Crystal  Space group  Functional  r2SCAN band gap before spin-orbit correction [eV]  experiment
C20H28NiS6  P-1  DFT-r2SCAN  0.66  -
Sb2Te2S  R-3m  DFT-r2SCAN  0.30  -
C14H10FNO2  P-1  DFT-r2SCAN  2.45  -
Y2Ni2O7  Fd-3m  DFT-r2SCAN  0.81  -
C16H18N2Zn  P-1  DFT-r2SCAN  1.76  -
Ba6As2PN  P2_1/c  DFT-r2SCAN  0.88  -
Bi6Ti3MoO18  P1  DFT-r2SCAN  2.42  -
C6H8Cl2N4  C2/c  DFT-r2SCAN  3.82  -
MgAl2Se2S2  R-3m  DFT-r2SCAN  2.85  -
C9H8N2O  P2_1  DFT-r2SCAN  2.75  -
FrRb4Br5  Immm  DFT-r2SCAN  4.71  -
C11H10N2O2  P2_1  DFT-r2SCAN  3.63  -
C3H6N4O3  C2/c  DFT-r2SCAN  4.81  -
MgO2  Pa-3  DFT-r2SCAN  4.69  MgO2 (Pa-3): optical gap 4.41 eV (nanostructure, UV-Vis absorption)
TlHg5Cl11  C2/m  DFT-r2SCAN  2.99  -
MgZn2BeO4  I-42m  DFT-r2SCAN  2.77  -
RaPbCl4  P4/mmm  DFT-r2SCAN  3.67  -
δ-VO(PO4)  -  DFT-r2SCAN  2.12  -
Li2PdO3  C2/m  DFT-r2SCAN  1.85  band gap 2.29 eV (UV-vis diffuse reflectance)
MgZnSeS  R3m  DFT-r2SCAN  2.53  -
C3H10NO3P  P2_1  DFT-r2SCAN  6.36  -
CaIr2As2  P3_221  DFT-r2SCAN  0.39  -
La5Y3O12  I2_12_12_1  DFT-r2SCAN  3.62  -
Ca3PbBr6Cl2  C2/m  DFT-r2SCAN  4.12  -